Computed values

With DFT-PBEsol, we obtain for La2Rh4FeBi3 in P-4m2 (remark: not the ground state) a volume per atom of 21.4 Å³/atom.
With DFT-PBEsol, we obtain for ordered TiIn0.5Al0.5 in P4/mmm (ε_biax = +0.8% in the (100) plane) a volume per atom of 17.3 Å³/atom.
Measurements on unstrained MoP (P-6m2) find a volume of 14.35 Å³/atom (diffraction). Calculations on MoP in P-6m2 (-1% biaxial strain in the (11-20) plane) with r²SCAN+D3(BJ) yield a volume per atom of 14.0 Å³/atom.
Calculations on CoPd in Pnma with DFT-r2SCAN yield a volume per atom of 13.1 Å³/atom.
Calculations on Rb4TlH5 in R-3m with DFT-HSE06 yield a volume per atom of 25.7 Å³/atom.
With DFT-PBEsol, we obtain for ScFeSb in P63mc a volume per atom of 17.7 Å³/atom.
Calculations on C14H14Br2N2OZn in P-1 with r²SCAN+D3(BJ)-ATM yield a volume per atom of 11.3 Å³/atom.
With MS1, we obtain for KAg3CdC6N6 in P312 (+1% biaxial strain in the (0001) plane) a volume per atom of 21.2 Å³/atom.
Calculations on Ir3Ge7-type molybdenum antimonide (uniaxial strain ε = -2% along [001]) with PET-OMat-S (machine-learned potential) yield a volume per atom of 22.4 Å³/atom.
With PET-OMAD-S (machine-learned potential), we obtain for AgTl5 in P4/mmm a volume per atom of 26.2 Å³/atom.
Calculations on Hf3CoNi2Si3 in P3m1 (uniaxial strain ε = +3% along [0001]) with DFT-r2SCAN yield a volume per atom of 16.3 Å³/atom.
Calculations on Co4Pt3Mn2 in C2/m (ε_biax = -2.4% in the (001) plane) with PET-OMat-S (machine-learned potential) yield a volume per atom of 12.8 Å³/atom.
With DFT-HSE06, we obtain for KAlTe2 in P4_2/m (ε_biax = +3% in the (001) plane) a volume per atom of 52.5 Å³/atom.
With PET-OMAD-S (machine-learned potential), we obtain for Ga4N3P in R3m (at 8 GPa) a volume per atom of 12.6 Å³/atom.
Calculations on ordered Ba0.5Sr2.5Au2Zn2As4 in C2/m (at a pressure of 1.5 GPa) with DFT-PBEsol yield a volume per atom of 23.2 Å³/atom.
With PET-OMat-S (machine-learned potential), we obtain for Cd4HgZnTe6 in P3m1 (uniaxial strain ε = +2% along [0001]) a volume per atom of 35.7 Å³/atom.